GGA-PBE predicts that Al(Sn) in kesterite-type Cu₂ZnSnS₄ (1 out of 4) has a substitution energy E_sub of -1.54 eV.

LDA (VWN) predicts that VAg₃ (111) [Pm-3m, cubic] (9.5 Å slab) has a density of states within about 0.2 eV of the Fermi energy of 1.015 states/eV per atom, a DOS spin polarization near EF of 60.64 % and a max. atomic spin moment ms of 2.771 μB.

GGA-PBEsol gives CrNbO₄ (100) [I-4m2, tetragonal] (3.9 Å slab) a surface energy σ of 0.68 J m⁻².

GGA-PBEsol gives BaSr2Nb3O9 [P-3m1] a calculated band gap of 0.00 eV.

GGA-PBE gives B2 NiAl (110) (6.1 Å slab) an average nearest-neighbor distance of 2.463 Å, an extent of the slab's atomic coordinates along the surface normal of 4.267 Å and a minimum distance between any two atoms of 2.415 Å.

GGA-PBE gives Al(Si) (site 3 of 8) in Hf₃Zr₃Pd₂Si₈ [Pm, monoclinic] (6.25% Al substitution) a density of states within about 0.4 eV of the Fermi energy of 0.402 states/eV per atom.

GGA-PBEsol predicts that RhCo [R-3m] has a density of states within about 0.2 eV of the Fermi energy of 1.521 states/eV per atom, an average band velocity magnitude at EF of 3.618 10⁵ m/s, a DOS spin polarization near EF of -15.92 % and a max. atomic spin moment ms of 1.713 μB.

SevenNet-l3i5 (machine-learned potential) predicts that the (11-20) surface of MgSnAs2 [R3m] (6.4 Å film) has a surface energy σ of 0.43 J m⁻².

GGA-PBEsol gives MgZnSe₂ (11-20) [P3m1, trigonal] (4.1 Å slab) an average nearest-neighbor distance of 2.405 Å, an extent of the slab's atomic coordinates along the surface normal of 2.575 Å and a minimum distance between any two atoms of 2.373 Å.

GGA-PBE gives Pb substituting for Ti in TiTaMo6 [P4/mmm] (1 in 4) a density of states within about 0.4 eV of the Fermi energy of 0.704 states/eV per atom.

rev-vdW-DF2 gives Ru₃Ga [I4/mmm, tetragonal] (remark: doubtful: it includes the strain energy of another functional's geometry) a formation energy per atom of 0.04 eV per atom.

rVV10 predicts that Ge₂SbGaTe₄Se [P3m1, trigonal] has an a of 4.218 Å and a lattice parameter c of 16.87 Å.

LAK gives the (001) surface of KSbS2 [C2/c] (8.8 Å film) an EA of 3.08 eV.

r²SCAN predicts that EuPd2 [Fd-3m] has a max. atomic spin moment ms of 6.539 μB. In the lab, it shows an ordered moment of 7 μB (single crystal, for Eu, magnetization).

GGA-PBEsol predicts that NaCuCo2O4 [P-1] (remark: doubtful: it relaxed to a cell whose proportions differ from the given one's by over 8%) has an electron effective mass m* of 0.85 m_0.

GGA-PBEsol gives Liᵢ⁰ in InGaZnO₄ [R3m, rhombohedral] (28-atom supercell, elemental reference states) a formation enthalpy of -0.10 eV.

GGA-PBE gives NaBiS₂ (100) [Fdd2, orthorhombic] (9.9 Å slab) an ionization energy of 4.69 eV.

r²SCAN predicts that a neutral Hg interstitial in Hg3Zn3Se3Te2S [P31m] (36-atom cell) has a largest displacement magnitude among host-lattice atoms of 0.713 Å.

PBE+D3(BJ) gives Sb2SSeTe [R3m] (remark: without LO-TO splitting) a highest optical phonon frequency at Γ of 229 cm^-1.

PET-MAD-S 1.6 (machine-learned potential) gives In substituting for Ti in Ti [Fm-3m] (1 in 27) a substitution energy E_sub of -1.15 eV.

PET-OMat-S (machine-learned potential) gives Co₄CuAg₃ [P-6m2, hexagonal] an incompressibility of 129 GPa.

RPBE gives tetragonal rutile SnO₂ (110) (10.1 Å slab) (remark: doubtful: it includes the strain energy of another functional's geometry) a surface energy σ of 0.86 J m⁻².

GGA-PBE predicts that V(S)⁰ in CaS [I4/mmm, tetragonal] (-1.5% biaxial strain in the (001) plane, 32-atom supercell) has a calculated widest gap in the density of states around EF of 2.082 eV and a calculated HOMO-LUMO gap of 0.248 eV. As measured, undoped CaS (Fm-3m) has a band gap of 4.41 eV.

SevenNet-l3i5 (machine-learned potential) gives Ga₄P₂SbAs [I-4, tetragonal] a G_Hill of 32.97 GPa, a VRH-averaged elastic modulus E of 84.02 GPa, an ω_max(Γ) of the simulation cell of 318.3 cm^-1, a Voigt-Reuss-Hill Poisson ratio ν_VRH of 0.274, an empirical-model Hv of 4.979 GPa and a longitudinal wave speed cL in a polycrystal of 4.723 km s⁻¹.